Task: estimate the LAK result for a neutral vacant N site (VN) (site 2 of 8) in SnGeSi$_{4}$N$_{8}$ [Pm, no. 6] (28-atom cell, from the pure elements) (remark: doubtful: it includes the strain energy of another functional's geometry).
Answer: formation energy E$_{f}$ 3.13 eV

Q: What does PET-MAD-S 1.6 (machine-learned potential) give for a (110)-oriented c-boron arsenide surface (15.3 Å film)?
A: The surface formation energy is 1.61 J/m2.

Task: estimate the DFT (PBE) result for Al substituting for Si (site 2 of 2) in HfSiC2 [P3m1] (1 in 8).
Answer: a 3.336 Å, cell parameter along the c axis 11.13 Å, average distance from the dopant site to its 4 nearest neighbors 2.086 Å and relative variation of the volume per atom 1.148 %

Task: estimate the r2SCAN meta-GGA result for a (111)-oriented Ag$_{3}$Pt surface [Pm$\bar{3}$m, no. 221] (6.9 Å film).
Answer: workfunction 4.73 eV

Q: What does DFT (PBEsol) give for neutral interstitial H (H$_{\mathrm{i}}$) in iron [Fm$\bar{3}$m, no. 225] (27-atom cell, from the pure elements) (remark: doubtful: the cells may be in different spin or electronic states, so their differences needn't come from the stated change)?
A: The formation energy E$_{f}$ is -0.20 eV.

Q: What does MS2 give for substitutional Se on the S site (SeS) in pyrite-type copper disulfide (1 in 16)?
A: The electronic density of states near the Fermi level (within about 0.4 eV) is 0.512 states/eV per atom.

Q: What does rev-vdW-DF2 give for a (110)-oriented PtPd surface [I4$_{1}$/amd, no. 141] (8.4 Å film)?
A: The electronic density of states near the Fermi level (within about 0.2 eV) is 2.140 states/eV per atom.

Task: estimate the rev-vdW-DF2 result for substitutional Se on the I site (SeI) in demicheleite-(I) (bismuth sulfoiodide) [Pnma, no. 62] (1 in 8).
Answer: calculated largest energy gap near the Fermi level 1.266 eV and calculated E$_{LUMO}$ − E$_{HOMO}$ 0.138 eV
As measured, undoped BiSI (Pnma) has a band gap of 1.5 eV (powder, room-temperature diffuse reflectance).

Task: estimate the PET-OMAD-S+D3(BJ) (machine-learned potential) result for a 2D form of CdI2-type tin diselenide (1 layer).
Answer: cleavage energy E$_{cl}$ 0.59 J/m2

Q: What does r2SCAN meta-GGA give for a (11$\bar{2}$0)-oriented Y$_{2}$Sc$_{2}$Si$_{3}$ surface [P$\bar{6}$m2, no. 187] (4.7 Å film)?
A: The CBM depth below vacuum is 3.36 eV.

Task: estimate the DFT (PBE) result for ScInN$_{2}$ [P4/mmm, no. 123].
Answer: bulk modulus B 178 GPa

Task: estimate the WC result for a (100)-oriented LaPd$_{2}$As$_{2}$ surface [I4/mmm, no. 139] (6.5 Å film).
Answer: electronic density of states near the Fermi level (within about 0.2 eV) 0.478 states/eV per atom

Q: What does DFT (PBE) give for a (100)-oriented Ga$_{5}$As$_{3}$Sb$_{2}$ surface [C2, no. 5] (9.4 Å film) (remark: doubtful)?
A: The geometric slab thickness excluding atomic radii is 8.673 Å.

Task: estimate the DFT-LDA result for SiSSe [Pc].
Answer: heat of formation -0.55 eV atom⁻¹

Task: estimate the DFT (PBE) result for a neutral Y antisite on the Sc site (YSc) (site 1 of 2) in YSc$_{4}$N$_{5}$ [Immm, no. 71] (30-atom cell).
Answer: average outward breathing displacement of the defect's nearest neighbours 0.068 Å and largest displacement of a host atom 0.073 Å

Q: What does DFT (PBEsol) give for a (101)-oriented film of hafnium oxide (about 9 Å thick, with S for the outermost O)?
A: The average distance from each atom to its closest neighbor is 2.236 Å, the vertical height h between the lowest and highest atoms is 8.661 Å and the shortest interatomic distance between a substituted site and the remainder of the film is 2.536 Å.